Ga3AlPAs3 [Pmm2, orthorhombic] was studied in PET-OMAD-S (machine-learned potential) (remark: without LO-TO splitting), where its highest-frequency Γ mode without LO–TO splitting equals 406 cm-1.

Within HSE06+D3(BJ), InSbSSe2 [P3m1] (+4.5% shear strain between [11-20] and [1-100]) (remark: without LO-TO splitting) is found to have a highest-frequency Γ mode without LO–TO splitting of 251 cm-1.

Zr6AuSn [Pm-3] was studied in PET-OMat-S (machine-learned potential) (remark: without LO-TO splitting), where its highest-frequency Γ mode without LO–TO splitting equals 247 cm-1.

Ga2SeS [P3m1] was studied in r2SCAN+D3(BJ) (remark: without LO-TO splitting), where its highest-frequency Γ mode without LO–TO splitting equals 344 cm-1. As measured, GaSe0.5S0.5 (alloy, layered hexagonal, P63/mmc) has a highest zone-centre phonon of 340 cm⁻¹ (Raman spectroscopy).

Within PBEsol, LuScNb2O8 [Cm, monoclinic] (on the lattice of LuAlNb2O8) (remark: without LO-TO splitting) is found to have a highest-frequency Γ mode without LO–TO splitting of 920 cm-1.

TiMo2Co [Imm2] was studied in EAM (force field) (remark: without LO-TO splitting), where its highest-frequency Γ mode without LO–TO splitting equals 300 cm-1.

MgAg4Sn [F-43m] was studied in r2SCAN (remark: without LO-TO splitting), where its highest-frequency Γ mode without LO–TO splitting equals 250 cm-1.

CoNi2Mn [R-3m, rhombohedral] was studied in r2SCAN (remark: without LO-TO splitting), where its highest-frequency Γ mode without LO–TO splitting equals 283 cm-1.

germanium selenide [R-3m, rhombohedral] (+3.6% shear strain between [1-100] and [11-20]) was studied in vdW-DF3-opt2 (remark: without LO-TO splitting), where its highest-frequency Γ mode without LO–TO splitting equals 248 cm-1. Measurements on unstrained GeSe (gamma, hexagonal layered, P63mc) find a highest zone-centre phonon of 269 cm⁻¹ (Raman spectroscopy).

Zn2GeTe4 [I-4, tetragonal] was studied in r2SCAN (remark: without LO-TO splitting), where its highest-frequency Γ mode without LO–TO splitting equals 236 cm-1.

Within Stillinger-Weber (force field), HgZn3STe3 [R3m, rhombohedral] (remark: without LO-TO splitting) is found to have a highest-frequency Γ mode without LO–TO splitting of 398 cm-1.

Within PET-OMat-S (machine-learned potential), ScYN2 [P4mm, tetragonal] (remark: without LO-TO splitting) is found to have a highest-frequency Γ mode without LO–TO splitting of 632 cm-1.